compound, symmetry, case, theory, volume [Å³/atom], measured
Mg2BVO6, R3, -4.5% uniaxial strain along [11-20], DFT (PBEsol), 9.3, -
Ge2 Se2 Sn1 Te1, #164, -, SevenNet-l3i5 (machine-learned potential), 26.0, -
Pb2CGe, R3m, -, PBE+D3, 22.0, -
tetragonal HfO₂, -, -3% (110) biaxial strain, DFT (PBE), 10.7, unstrained HfO2 (P21/c): volume 11.53 Å³/atom (diffraction)
Al1 Ni1, #166, initialized in the C2/m phase, MEAM (force field), 12.8, Al1 Ni1 (Pm-3m): volume 11.96 Å³/atom (diffraction)
Hf3 O8 Zr1, #25, +1.5% (100) biaxial strain, DFT (PBEsol), 11.1, -
Pt2Si, I4/mmm, +0.5% uniaxial strain along [001], DFT (PBE), 15.8, unstrained Pt2Si (I4/mmm): volume 15.49 Å³/atom (diffraction)
InGaAl2O6, R3, -, MACE-MPA-0+D3(BJ) (machine-learned potential), 9.9, -